Simulation summary

1. VMo4 in R-3m: GGA-PBEsol DOS within ~0.4 eV of EF 0.566 states/eV per atom
2. BaZn₂Bi₂ in No. 164: PET-OMat-S (machine-learned potential) mean atomic volume 32.5 Å³/atom
3. Ti₂TaSn in No. 123, point defect Ta_Ti×, 32 atoms per supercell: GGA-PBEsol DOS within ~0.4 eV of EF 0.793 states/eV per atom
4. ordered Sn₀.₂₅Ge₀.₇₅S₀.₂₅Te₀.₅Se₀.₂₅ in No. 1: SevenNet-l3i5 (machine-learned potential) bulk modulus 29 GPa
5. β1-trinickel silicide, point defect Mo_Si, substitution level 1/8: r²SCAN unit cell dimension a 3.482 angstrom, avg. dopant–NN distance (12 neighbors) 2.485 angstrom, atomic volume change ΔΩ/Ω0 1.546 %
6. ordered Ta₁.₅Nb₀.₅V₃Si₃ in No. 38: GGA-PBEsol DOS within ~0.4 eV of EF 0.671 states/eV per atom
7. PuRu3C in Pm-3m, Hf substituting for Pu, 25% Hf: HSE DOS within ~0.4 eV of EF 0.290 states/eV per atom, spin polarisation in the vicinity of the Fermi level 10.63 %, cell spin magnetic moment 12.1 μ_B, max. atomic spin moment ms 4.188 μ_B
8. YCu₆Ga₆ in No. 12: r²SCAN DOS within ~0.4 eV of EF 0.238 states/eV per atom
9. ordered Mg₀.₂₅Cd₀.₅Hg₀.₂₅S in No. 6, point defect Sb_Mg, substitution level 1/4: HSE (remark: doubtful: it includes the strain energy of another functional's geometry) energy of substitution 4.76 eV
10. monoclinic gadolinium niobate: HISS computed band gap 5.92 eV; vs expt.: band gap 4.93 eV (monoclinic fergusonite, powder, UV-vis diffuse reflectance)
11. Y₂SnN in No. 194, point defect C_N, substitution level 1/8: GGA-PBEsol DOS within ~0.4 eV of EF 0.349 states/eV per atom
12. (010)-oriented In₂AlAs₃ surface in No. 44, 6.3-Å-thick slab: GGA-PBEsol electron affinity χ 4.61 eV
13. 2H-CuAlO2 in P63/mmc, Sb substituting for Cu, 1 in 8: MS2 (remark: doubtful: the moment doesn't fit the electron count, so bands are partly filled on this k-mesh) cell spin magnetic moment 0.999 μ_B, max. atomic spin moment ms 0.175 μ_B
14. YSc5N6 in P4/mmm, neutral Y-on-Sc antisite (site 3 of 3), 48-atom cell: r2SCAN+D3(BJ)-ATM computed max. energy gap near EF 0.293 eV, computed HOMO-LUMO gap 0.293 eV
15. (010)-oriented ordered Mg₀.₅Cd₀.₅S₀.₂₅Te₀.₇₅ surface in No. 8, 11.1-Å-thick slab: r2SCAN+D4 surface energy per unit area 0.41 J/m^2
16. (010)-oriented ordered Cd₀.₂₅Hg₀.₂₅Zn₀.₅Te surface in No. 8, 6.6-Å-thick slab: GGA-PBEsol electron affinity χ 3.63 eV
17. (010)-oriented BaMgSi surface in No. 62, 4.8-Å-thick slab: GGA-PBEsol surface energy per unit area 0.66 J/m^2
18. Ag₅Cu₆Al in No. 8, point defect V_Ag× (next to 7 Ag and 6 Cu), 36-atom simulation cell, with respect to the elemental phases: r2SCAN+D3(BJ)-ATM formation energy E_f 1.18 eV
19. PdAu3In in Cmcm, (001) surface, 7.9 Å film: HSE computed band gap 0.00 eV
20. MnHfF6 in R-3: r²SCAN magnetization M 0.62 Bohr magnetons per atom
21. BaAg₃In₄ in No. 123: optPBE-vdW DOS within ~0.4 eV of EF 0.464 states/eV per atom
22. Co5Pd2Ni in R3m, Cu substituting for Co (site 4 of 5), 5% Cu: GGA-PBEsol DOS within ~0.4 eV of EF 1.109 states/eV per atom, spin polarisation in the vicinity of the Fermi level -66.34 %, cell spin magnetic moment 37.59 μ_B, max. atomic spin moment ms 1.803 μ_B
23. (11-20)-oriented KHBr₂ surface in No. 194, 12.8-Å-thick slab: r2SCAN+rVV10 E_vac − E_VBM 6.53 eV
24. ScCuO2, (11-20) film, about 10 Å thick, with In for the outermost Sc: DFT-LDA E_vac − E_VBM 4.91 eV